Computed values

formula; symmetry; theory; mean atomic volume [Å^3/atom]; experiment
orthorhombic VMg2N3; No. 36; HSE06; 12; -
Ba3WO6; Fm-3m; HSEsol; 17; -
monoclinic Zn2Si2AsP3; No. 5; r2SCAN+rVV10; 19; -
orthorhombic Y2Te5; No. 63; HSE06; 30; -
monoclinic Cr4SmLa3O12; No. 6; r2SCAN+U; 12; -
monoclinic Sr3Ga2Ge4O14 (strontium gallogermanate); No. 5; HSE06; 13; -
orthorhombic PbAl2O4 (lead aluminate); No. 40; r2SCAN; 14; volume = 14.14 Å³/atom (diffraction)
orthorhombic Ga8Pd3Ho3; No. 71; r2SCAN; 18; -
orthorhombic LaSbS3; No. 62; r2SCAN+rVV10; 25; -
tetragonal ZnCdSe2; No. 115; r2SCAN; 26; -
rhombohedral La2ON; No. 166; r2SCAN; 18; -
LiNi3O4; C2/m; r2SCAN+U; 9; -
K3Nb8O21; P63/mcm; r2SCAN; 14; volume = 13.67 Å³/atom (diffraction)
trigonal NbZr2C3; No. 164; r2SCAN; 12; -
B32 InLi; -; r2SCAN; 20; volume = 19.53 Å³/atom (diffraction)
tetragonal Al13Pd2; No. 87; r2SCAN; 17; -
orthorhombic Hf2ThN4; No. 63; HSE06; 13; -
trigonal La2BaTe3; No. 164; r2SCAN; 37; -
tetradymite-type Bi2Te2Se; No. 166; r2SCAN+rVV10; 33; -
Li3BiS3; R-3; r2SCAN; 20; -
rhombohedral Rh3Ca2Si; No. 166; r2SCAN; 17; -
cubic Nb3As; No. 223; r2SCAN; 17; Nb3As (P42/n): volume = 17.22 Å³/atom (diffraction)
spinel MgIn2O4; Fd-3m; r2SCAN+rVV10; 13; -
Th3Pt; Cmcm; r2SCAN; 29; -
monoclinic Ga2Ge2O7; No. 14; r2SCAN+rVV10; 12; -
Lu3CO2; C2/c; r2SCAN; 14; -
Zr2Ni2Cu; Immm; r2SCAN; 15; -
orthorhombic Ga5RhTi6; No. 71; r2SCAN; 15; -
orthorhombic ThSr3Se7; No. 44; r2SCAN+rVV10; 29; -
orthorhombic SrV2O6 (strontium metavanadate); No. 62; r2SCAN+U; 12; volume = 12.49 Å³/atom (diffraction)
Sb3Se4; R-3m; optB86b-vdW; 27; -
half-Heusler MnNiSb; F-43m; r2SCAN; 17; volume = 17.16 Å³/atom (diffraction)